Computed values

Al3Ga2InAs2P4 (space group P1) by PET-MAD-S 1.6 (machine-learned potential) -> formation enthalpy -0.6 eV per atom
Sc4InB2N7 (space group Cm) by PET-OMat-S (machine-learned potential) -> formation enthalpy -1.0 eV per atom
Cu5As (space group R32) by PBE (remark: doubtful: it includes the strain energy of another functional's geometry) -> formation enthalpy 0.1 eV per atom
PbSnS2 (space group Imma) by PBEsol -> formation enthalpy -0.5 eV per atom
Nb2Mn2BaO9 (space group Cmc21) by PBE+U -> formation enthalpy -2.7 eV per atom
Co2TiZrAs2 (space group P-4m2) by PBEsol -> formation enthalpy -0.9 eV per atom
NbZrPb2O6 (space group P4/mmm) by PBE (remark: doubtful: it includes the strain energy of another functional's geometry) -> formation enthalpy -2.2 eV per atom
Pt2Al (space group P63/mmc) by vdW-DF (remark: doubtful: it includes the strain energy of another functional's geometry) -> formation enthalpy -0.8 eV per atom [expt.: Pt2Al (Pmma): formation enthalpy = -264 kJ/mol (quoted from the de Boer 1988 and Pretorius 1991 compilations)]
TiZr2Se6 (space group P-3m1) by PBE -> formation enthalpy -0.9 eV per atom
V2PAsS6 (space group Cm) by PBE+D3(BJ) -> formation enthalpy -0.6 eV per atom
InAlBi2 (space group R-3m) by PET-OMAD-S (machine-learned potential) -> formation enthalpy 0.1 eV per atom
NiZnTe2 (space group P-3m1) by PBE (remark: doubtful: it includes the strain energy of another functional's geometry) -> formation enthalpy -0.1 eV per atom